Computed values

PBE predicts that tetragonal BaFe2HfO6 (space group #123) (remark: doubtful) has a largest local spin magnetic moment μ_spin of 2.239 μ_B. PET-OMat-S (machine-learned potential) predicts that rhombohedral TiBi2AlO6 (space group #148) ((0001)-plane biaxial strain: +1.2%) has a cell volume per atom of 12 Å³/atom. PET-MAD-S 1.6 (machine-learned potential) gives rocksalt scandium nitride (space group #225) (+0.5% [001] uniaxial strain) a cell volume per atom of 11 Å³/atom. As measured, unstrained ScN (Fm-3m) has a volume of 10.94 Å³/atom (diffraction). r2SCAN+rVV10 predicts that hexagonal SbTaP2I2 (space group #187) has a theoretical bandgap of 0.0 eV. r2SCAN+D4 gives nevskite (BiSe) (space group P-3m1) an isotropic shear modulus μ (Hill approximation) of 18.40 GPa, a modulus of elasticity (Hill average) of 47.10 GPa, an elastic stiffness c11 of 79.93 GPa, an elastic stiffness c12 of 28.65 GPa, an elastic stiffness c13 of 24.07 GPa and an elastic stiffness c33 of 35.63 GPa. MACE-MPA-0 (machine-learned potential) gives layered lithium nickel oxide (space group #166) a cell volume per atom of 9 Å³/atom. Stillinger-Weber (force field) predicts that Hg2CdTe3 (space group Imm2) has a cell volume per atom of 34 Å³/atom. PET-MAD-S 1.6 (machine-learned potential) gives tetragonal ordered Mg0.5Zn0.5O (space group #115) ((001)-plane biaxial strain: +0.5%) (remark: without LO-TO splitting) a highest Γ-point phonon frequency of 544 cm-1.